formula; space group; case; theory; remark; result; observed
C6H4F8N2O6; P-1, triclinic; +1.6% (100) biaxial strain, out-of-plane dimension fixed; HISS; -; computed smallest direct gap 7.396 eV; -
C8H7NO2; P21; at 1 GPa; r²SCAN+D3(BJ); -; min. optical phonon freq. at Γ (imag. as negative) 54.36 cm-1; -
TiTcNiAl; F-43m, cubic; in the TiTcPtAl lattice; r²SCAN; -; "nearest-neighbor distance averaged over all atoms 2.655 Å; mean distance d_avg of the 8 nearest atoms from the Ni site 2.655 Å"; -
zinc metavanadate (ZnV2O6); C2/m, monoclinic; in the CdV2O6 lattice; B3LYP; -; computed bandgap 4.00 eV; unstrained ZnV2O6 (C2/m): band gap 2.09 eV (powder, diffuse reflectance)
γ-TaNO; -; ε_biax = +0.8% in the (100) plane; HSE06; -; "maximum distance from O to its first-shell neighbors 1.985 Å; perpendicular strain ε⊥ along the (100) normal -0.825 %"; -
MgZrAu; P-62m, hexagonal; -; HSE06; -; formation energy per atom -0.43 eV per atom; -
TaVN2; P-3m1; -; MACE-MPA-0 (machine-learned potential); -; min. optical phonon freq. at Γ (imag. as negative) 59.68 cm-1; -
C10H16N2O2; P-1; at 0.5 GPa; rVV10; "doubtful: the cell isn't fully relaxed; without LO-TO splitting"; highest-frequency Γ mode without LO–TO splitting 3325 cm-1; -
Cr3Rh13; Amm2, orthorhombic; -; WC; -; net magnetization 0.20 μB per atom; -
Rh3NiAl6; Amm2, orthorhombic; under an applied pressure of 8 GPa; CHGNet 0.3.0 (machine-learned potential); -; atomic volume 13.1 A^3/atom; -
Ag5PdAl9; R3, rhombohedral; ε_biax = +3.6% in the (10-10) plane; PET-OMat-S (machine-learned potential); -; atomic volume 18.4 A^3/atom; -
tetragonal scheelite bismuth vanadium tetraoxide; -; ε_biax = +1.6% in the (001) plane; HSE06; -; computed bandgap 3.43 eV; -
AgCu3Au3; I4mm; -; MACE-MPA-0 (machine-learned potential); -; compression modulus 120 GPa; -
Ni3In2Bi; P63/mmc; -; PBEsol; -; atomic volume 17.6 A^3/atom; -
Ta2Nb3Pt; Cmmm; -; MACE-MPA-0 (machine-learned potential); without LO-TO splitting; highest-frequency Γ mode without LO–TO splitting 189 cm-1; -
Zr2Se3; R-3, rhombohedral; -; SCAN; doubtful: it includes the strain energy of another functional's geometry; formation energy per atom -1.53 eV per atom; -
Ir6Cu3AlIn2; C2/m; -; PET-OMat-S (machine-learned potential); -; formation energy per atom 0.00 eV per atom; -
ScIn3S6; R-3; -0.5% biaxial strain in the (10-10) plane; r²SCAN; doubtful; reciprocal of the direction-averaged inverse hole effective mass 0.935 m₀; -
Ag5Al6; Immm; -; PBEsol; -; atomic volume 16.8 A^3/atom; -
CaSn2Te3; P-3m1; -; LDA; -; atomic volume 30.8 A^3/atom; -
Ag2CO3; P21/m; +1.5% uniaxial strain along [100], other dimensions held; r²SCAN; -; "energy relative to the unstrained structure 0.264 meV per atom; σ_uniaxial (tensile > 0) 0.872 GPa"; -
BaCoO2; Cmme, orthorhombic; ε_biax = +1.5% in the (010) plane; TM; -; net magnetization 0.00 μB per atom; -
NpPSe; P4/nmm, tetragonal; -; PBEsol; -; "ρ 9.820 g/cm³; nearest-neighbor distance averaged over all atoms 2.776 Å; cell length a 3.805 Å; cell length c 8.106 Å; mean distance d_avg of the 9 nearest atoms from the Np site 2.855 Å"; -
AuVF6; R-3; +3% uniaxial strain along [0001]; M05-2X; -; computed smallest direct gap 5.155 eV; -